Simulation summary

When ZnHfO3 in R3c is calculated with MACE-MPA-0 (machine-learned potential) (remark: doubtful), the average volume per atom is 12.1 Å³ per atom.
We ran GW (G0W0 from PBE) on stishovite (silicon(IV) oxide) (at 9 GPa) and found that its calculated lowest direct bandgap is 8.326 eV. Experimentally, SiO2 (P42/mnm) at ambient pressure has an optical gap of 8.75 eV (single crystal, 290 K, optical absorption threshold).
When SnSSe in P3m1 (-1.2% uniaxial strain along [1-100]) is calculated with PET-MAD-S 1.6+D3(BJ) (machine-learned potential), the total energy per atom referenced to zero strain is 1.058 meV per atom and the uniaxial stress (tension positive) is -1.193 GPa.
When SnGeSiN4 in Cm is calculated with DFT (PBEsol), the a-axis lattice constant is 10.20 angstrom, the lattice constant b is 5.939 angstrom, the lattice constant c is 5.905 angstrom, the mass density is 6.254 g/cc, the average nearest-neighbour interatomic distance is 1.903 angstrom and the β (conventional cell) is 125.1 deg.
When Mo2Al in Fm-3m is calculated with DFT (PBE), the density of states N(E) averaged over approximately E$_{F}$ ± 0.2 eV is 1.289 states/eV per atom and the average Fermi velocity is 3.293 10⁵ m/s.
We ran PBE+D3(BJ) on rhombohedral ordered GaTe$_{0.5}$Se$_{0.5}$ in R3m (-2.25% biaxial strain in the (0001) plane, other dimensions held) and found that its min. optical phonon freq. at Γ (imag. as negative) is 50.05 cm⁻¹.
When fluorite-type PtAl2 in Fm-3m is calculated with DFT (PBEsol), the density of states N(E) averaged over approximately E$_{F}$ ± 0.2 eV is 0.392 states/eV per atom and the average Fermi velocity is 9.978 10⁵ m/s.
When tetragonal Li$_{2}$NiH$_{4}$ in I4/mmm is calculated with MACE-MPA-0+D3(BJ) (machine-learned potential), the formation enthalpy is -0.33 eV atom⁻¹.
We ran DFT (PBE) on tetragonal perovskite barium metatitanate (+0.8% biaxial strain in the (110) plane) and found that its calculated electronic band gap is 1.82 eV. Measurements on unstrained BaTiO3 (P4mm) find a band gap of 3.1 eV (powder, diffuse reflectance).
When fcc gold is calculated with DFT (PBEsol), the average volume per atom is 17.0 Å³ per atom. As measured, Au (Fm-3m) has a volume of 16.96 Å³/atom (diffraction).
When monoclinic Pd$_{2}$HgAg in C2/m (+2% biaxial strain in the (010) plane) is calculated with DFT (PBEsol), the average volume per atom is 16.6 Å³ per atom.
When trigonal ordered In$_{0.75}$Al$_{0.25}$P$_{0.875}$As$_{0.125}$ in P3m1 is calculated with PET-OMAD-S (machine-learned potential), the bulk modulus is 66 GPa.
When orthorhombic Pt$_{3}$Cu in Cmmm (on the lattice of Pt3Pd) is calculated with revPBE, the density of states N(E) averaged over approximately E$_{F}$ ± 0.2 eV is 0.887 states/eV per atom.
When rhombohedral Zn$_{3}$InAlO$_{6}$ in R3m is calculated with RPBE (remark: doubtful: it includes the strain energy of another functional's geometry), the formation enthalpy is -1.81 eV atom⁻¹.
We ran DFT (PBEsol) on monoclinic TiHfCN in Cm (+1.5% uniaxial strain along [010]) and found that its density of states N(E) averaged over approximately E$_{F}$ ± 0.4 eV is 0.287 states/eV per atom, its total energy per atom referenced to zero strain is 3.388 meV per atom and its uniaxial stress (tension positive) is 6.830 GPa.
When gamma-indium(II) selenide (+1% uniaxial strain along [0001]) is calculated with PBE+D3(BJ), the a-axis lattice constant is 4.031 angstrom, the lattice constant c is 25.15 angstrom, the mass density is 5.454 g/cc, the average nearest-neighbour interatomic distance is 2.661 angstrom, the d$_{min}$(Se–first shell) is 2.660 angstrom and the maximum distance from Se to its first-shell neighbors is 2.661 angstrom. As measured, unstrained InSe (rhombohedral, R3m) has a = 4 Å (X-ray diffraction) and a density of 5.53 g/cm³.